Calculated properties

compound  space group  system  observed  functional  remark  result
SnAuRb<sub>2</sub>  P-4m2  -  -  r2SCAN with spin-orbit coupling  -  spin splitting at the valence edge in r2SCAN 0.000 meV; Rashba coefficient of the valence edge in r2SCAN 0.00 eV Å; spin splitting at the conduction edge in r2SCAN 8 meV; Rashba coefficient of the conduction edge in r2SCAN 0.28 eV Å; share of the conduction edge's spins on one axis in r2SCAN 50 %
TlF  Cmcm  -  -  r2SCAN+rVV10  -  net magnetic moment 0.00 μB/atom
Sm2Rh2In  P4/mbm  element: H  -  r²SCAN  4f levels left out  mean binding energy of H in the voids 0.51 eV per atom; swelling on filling with H 6.0 %; H atoms taken up per formula unit 2; energy above rivals once filled with H 48 meV per atom; volume that each H atom adds 3.3 Å³
MoTiFeSe<sub>4</sub>  Cm  -  -  r²SCAN  -  density 6.14 g/cm³; energy above competing phases 168 meV/atom; cohesive energy 4.29 eV/atom; states at Fermi level 0.08 per eV per atom
CoCrO<sub>4</sub>H<sub>2</sub>  Pmc2<sub>1</sub>  -  -  r²SCAN  -  calculated band gap 0.96 eV
BiNa<sub>2</sub>Rb  Fm-3m  -  -  HSE  -  calculated least direct gap 0.43 eV
AlCo  P2<sub>1</sub>3  -  AlCo (CsCl type, Pm-3m): formation enthalpy -26.4 kcal/mol  a learned potential, on a structure that the potential relaxed and DFT didn't  -  volume by a learned potential, on a structure that it relaxed and DFT didn't 12.02 Å³ per atom; formation energy by a learned potential, on a structure that it relaxed and DFT didn't -0.415 eV per atom; energy above rivals by a learned potential, on a structure that it relaxed and DFT didn't 183 meV per atom
Mn<sub>4</sub>Ni<sub>3</sub>CaO<sub>12</sub>  R3  -  -  r²SCAN  -  largest atomic moment 2.49 μB; magnetisation 0.36 T; lead of parallel spins over the best other order -83 meV per magnetic atom
VO<sub>2</sub>  Pbca  -  VO2 (P21/c): volume 9.84 Å³/atom (diffraction)  r²SCAN  -  volume 10.2 Å³/atom
WSnCoO<sub>6</sub>  P4<sub>2</sub>nm  -  -  r2SCAN+U  -  lesser of the donor's d share of the valence edge and the acceptor's d share of the conduction edge 64 %
Ba2MnCd2As2O2  I4/mmm  -  -  r²SCAN  -  formation energy -1.51 eV/atom
Rb<sub>4</sub>AsTe<sub>4</sub>  P3  -  -  r2SCAN+rVV10  -  calculated least direct gap 1.04 eV